cadmium manganese telluride CdMnTe2 (space group #47) by LAK (remark: doubtful: it includes the strain energy of another functional's geometry) → formation energy per atom -0.32 eV/atom
manganese aluminum carbide Mn3AlC (space group #221), -2.4% strain applied along the [110] axis by DFT-PBE → electronic DOS in a window of about ±0.2 eV centered on the Fermi energy 0.760 states/eV per atom, spin polarisation of the electronic states near the Fermi level -41.92 %, maximum local spin moment 1.340 μB, energy relative to the unstrained structure 6.429 meV/atom, axial stress under uniaxial loading (tensile positive) -7.834 GPa [expt.: unstrained Mn3AlC (perovskite type, Pm-3m): ordered moment = 1.25 μB (for Mn)]
yttrium hafnium tantalum oxide YHf2TaO8 (space group #82) by MACE-MPA-0 (machine-learned potential) → formation energy per atom -3.51 eV/atom
eta2-AlCu, initial structure: P-1 by MACE-MPA-0 (machine-learned potential) → relative energy vs. the C2/m polymorph 0.00 meV/atom
zinc tin oxide ZnSn3O4 (space group #99), under an applied pressure of 3 GPa by r2SCAN+rVV10 → calculated band gap Eg 0.57 eV
palladium silicide Pd5Si6 (space group #15), under an applied pressure of 6 GPa by TPSS → electronic DOS in a window of about ±0.4 eV centered on the Fermi energy 0.308 states/eV per atom
BaCaTi2O6 (space group P4/mmm), P4/mmm order with 67% unlike pairs by MACE-MPA-0+D3(BJ) (machine-learned potential) → volume 12.2 Å³ per atom
As2SeTe2 (space group #12), in the Sb2SeTe2 lattice by PBE+D3(BJ) (remark: doubtful) → electronic DOS in a window of about ±0.2 eV centered on the Fermi energy 0.121 states/eV per atom
hafnium molybdenum nitride Hf3Mo2N5 (space group #166) by DFT-PBE (remark: doubtful: it includes the strain energy of another functional's geometry) → formation energy per atom -1.08 eV/atom
ReMoS3Se (space group #156) by PBE+D3(BJ) → density 7.249 g/cm^3, mean nearest-neighbor separation 2.417 Å, a 3.133 Å, unit cell dimension c 12.32 Å, Re-site bond length averaged over the 6 nearest neighbours 2.473 Å
Ge2Sc2Te5 (space group #164) by rev-vdW-DF2 → volume 28.5 Å³ per atom
copper oxide Cu2O (space group #224), +3% strain along [111], no Poisson relaxation by DFT-PBE → calculated band gap Eg 0.46 eV [expt.: unstrained Cu2O (Pn-3m): band gap = 2.17 eV (0 K)]
scandium gallium aluminum nitride Sc4GaAl2N7 (space group #160) by DFT-PBE → density 4.577 g/cm^3, mean nearest-neighbor separation 2.164 Å, a 3.102 Å, unit cell dimension c 52.45 Å, Ga-site bond length averaged over the 6 nearest neighbours 2.158 Å
ordered W0.25Mo0.75SSe (space group #6) by PBE+D3(BJ) → mh* (harmonic average over directions) 0.828 m_0
CuAu-I ordered InGaAs2 (space group P-4m2) by PBE+D3 → incompressibility 57 GPa
ordered Mg0.5CdHg0.5CaO3 (space group #8) by DFT-PBEsol → Ca-site bond length averaged over the 4 nearest neighbours 2.258 Å
CoPdSi2 (space group P21), on the lattice of CoNiSi2 by DFT (LDA) → electronic DOS in a window of about ±0.2 eV centered on the Fermi energy 0.349 states/eV per atom
GeBi2STe3, atomically thin sheet, in-plane uniaxial ε = +3%, ⊥ shortest lattice translation by hybrid DFT (HSE06) (remark: doubtful: the k-points may have missed a band edge, or a crossing of bands) → calculated band gap Eg 0.41 eV
ordered SnS0.25Se0.5Te0.25 (space group #25), (001) in-plane biaxial strain of -2% by LAK → calculated band gap Eg 0.00 eV
ordered Ba0.5Sr0.5ZrO3 (space group #123) by DFT-PBE → relative energy vs. the Pmm2 polymorph 0.60 meV/atom
MoSe2, sheet by DFT-PBE (remark: without LO-TO splitting) → maximum zone-center phonon frequency (no LO-TO splitting) 337 cm-1
WMoS4 (space group R3m), -1.5% uniaxial strain along [1-100] by PBE+D3(BJ) → energy relative to the unstrained structure 2.942 meV/atom, axial stress under uniaxial loading (tensile positive) -3.537 GPa
HAlO2 (space group #36) by PBE+D3(BJ) (remark: without LO-TO splitting) → maximum zone-center phonon frequency (no LO-TO splitting) 3073 cm-1 [expt.: highest zone-centre phonon = 3290 cm⁻¹ (boehmite, orthorhombic, powder, 300 K, FTIR)]
Sc2As2Te3 (space group #166) by PET-MAD-S 1.6 (machine-learned potential) (remark: doubtful: it includes the strain energy of another functional's geometry) → formation energy per atom -0.09 eV/atom